Simulation summary

Task: estimate the rVV10 result for CO2 [P42/mnm] (at 4 GPa).
Answer: volume 11.4 Å³/atom
Experimentally, CO2 (Pa-3) at ambient pressure has a volume of 14.82 Å³/atom (150 K, diffraction).

Task: estimate the r2SCAN result for ordered ZnSn₀.₅Ge₀.₅N₂ [Pmn2₁] (+2.25% biaxial strain parallel to (010), zero out-of-plane strain).
Answer: mean electron effective mass 0.11 m_e

Task: estimate the PBEsol result for ZrTa4 [Fmmm].
Answer: volume 18.4 Å³/atom

Task: estimate the PBEsol result for AuIn2 [Fm-3m] (+3.6% shear strain between [001] and [110]) (remark: doubtful).
Answer: energy relative to the unstrained cell 1.493 meV/atom

Task: estimate the HSE06 result for RbLi₂SbCl₆ [R-3] (remark: doubtful: it includes the strain energy of another functional's geometry).
Answer: formation energy -1.54 eV/atom

Q: What does r2SCAN give for ZrN [P6₃/mmc]?
A: The density is 7.239 g/cm³, the mean distance to the nearest neighbour is 2.295 Å, the lattice constant a is 3.186 Å, the lattice constant c is 5.492 Å and the mean distance from the Zr site to its 6 nearest neighbours is 2.295 Å.
Experimentally, ZrN (NaCl type, Fm-3m) has a density of 7.349 g/cm³ (X-ray density).

Q: What does LDA give for IrAl5 [P4/mmm]?
A: The density of states within about 0.2 eV of the Fermi level is 0.332 states/eV per atom.

Q: What does r2SCAN+rVV10 give for MoVPt2S8 [P2]?
A: The formation energy is -0.68 eV/atom.

Task: estimate the PBEsol result for V₃CrC₄ [P4/mmm].
Answer: volume 8.6 Å³/atom

Q: What does HSE06 give for Co5Al6 [Immm]?
A: The formation energy is -0.39 eV/atom.

Q: What does r2SCAN give for ordered Hf₀.₇₅Zr₀.₂₅Fe [P4/mmm] (shear strain of +2.25% between the [110] and [001] directions)?
A: The density of states within about 0.2 eV of the Fermi level is 0.254 states/eV per atom, the energy relative to the unstrained cell is 1.913 meV/atom and the shear stress is 1.782 GPa.

Task: estimate the r2SCAN result for Lu₂Mo₂C₃ [C2/m] (+0.75% (001) biaxial strain).
Answer: volume 14.2 Å³/atom

Task: estimate the LDA result for vacancy-ordered double perovskite Cs₂PtI₆ (+1.5% biaxial strain parallel to (111), zero out-of-plane strain).
Answer: computed smallest direct gap 0.519 eV
In the lab, unstrained Cs2PtI6 (Fm-3m) shows a band gap of 1.3 eV (powder, experimental gap).

Task: estimate the HSE06 result for Nb₃MoC₂N₂ [P3m1].
Answer: computed band gap 0.00 eV

Task: estimate the r2SCAN result for ordered Hf₀.₅Ti₀.₅PtCuIn [I-4] (at the lattice parameters of HfTiNi₂Cu₂In₂).
Answer: density of states within about 0.4 eV of the Fermi level 0.395 states/eV per atom

Task: estimate the optB86b-vdW result for YIn4 [P21/m].
Answer: density of states within about 0.2 eV of the Fermi level 0.420 states/eV per atom

Task: estimate the SevenNet-l3i5 (machine-learned potential) result for Ti₂FeCo₂ [Immm] (remark: without LO-TO splitting).
Answer: highest zone-center phonon frequency 313 cm-1

Task: estimate the LDA result for VPtAl [P63/mmc] (spins ferromagnetic) (remark: doubtful).
Answer: largest spin moment on one atom 0.000 μB

Q: What does r2SCAN give for InGa₄AlN₆ [P3] (-1% [0001] uniaxial strain)?
A: The median energy of the optical transitions is 7.988 eV, the energy relative to the unstrained cell is 1.384 meV/atom and the uniaxial stress, positive in tension is -3.191 GPa.

Task: estimate the bond-order (force field) result for wurtzite CdTe [P63mc] (-1.6% biaxial strain in the (10-10) plane).
Answer: energy relative to the unstrained cell 3.478 meV/atom and mean in-plane stress, positive in tension -1.015 GPa

Task: estimate the HSEsol result for Cs₄Au₂PBi [Amm2].
Answer: computed smallest direct gap 1.621 eV

Q: What does r2SCAN+D3(BJ)-ATM give for Ti₃Al [P6₃/mmc] (+1.2% (10-10) biaxial strain)?
A: The computed band gap is 0.00 eV.
Experimentally, unstrained Ti3Al (P63/mmc) has a band gap of 0 eV (metallic, no gap).

Task: estimate the r2SCAN result for CoNiSi₂ [Pmn2₁] (shear strain of +5.4% between the [010] and [001] directions).
Answer: mean distance to the nearest neighbour 2.247 Å, shortest distance from Co to its first shell of neighbours 2.195 Å and longest distance from Co to its first shell of neighbours 2.401 Å

Q: What does HSE06 give for L10 NiPt [P4/mmm]?
A: The volume is 13.6 Å³/atom.

Task: estimate the rSCAN result for TiNbAlC [P-3m1] (P-3m1-type order, 0% pairs of dissimilar atoms).
Answer: density of states within about 0.4 eV of the Fermi level 0.330 states/eV per atom

Task: estimate the r2SCAN result for Ta₅Cr₂ [R-3m] (-1.5% (0001) biaxial strain).
Answer: computed band gap 0.00 eV

Task: estimate the r2SCAN result for TaCuGa2 [P4/mmm].
Answer: elastic constant C13 109.0 GPa, elastic constant C33 269.9 GPa, elastic constant C44 83.51 GPa, Poisson's ratio (Hill average) 0.278, longitudinal speed of sound in a polycrystal 4.983 km/s and transverse speed of sound in a polycrystal 2.765 km/s

Task: estimate the HISS result for TiTa₂NbS₈ [P2/m] (shear strain of +1.8% between the [100] and [001] directions).
Answer: density of states within about 0.4 eV of the Fermi level 0.362 states/eV per atom

Task: estimate the MS-B86bl result for Sn2Ge3S5 [Immm].
Answer: computed band gap 0.00 eV

Task: estimate the HISS result for GaB₂NP₂ [P3m1].
Answer: bulk modulus 186 GPa

Q: What does WC give for CoCuInSb [P2/m] (-0.8% [010] uniaxial strain)?
A: The computed band gap is 0.00 eV.

Q: What does HSE06 give for Zr₂HfS₂Se₄ [P3m1] (+1.5% (0001) biaxial strain)?
A: The onset of strong absorption (10 per μm) is 2.145 eV, the reflectance at 589 nm is 35.87 %, the refractive index at 589 nm is 3.943, the extinction coefficient at 589 nm is 0.401, the refractive index at 193 nm is 2.302 and the extinction coefficient at 193 nm is 1.961.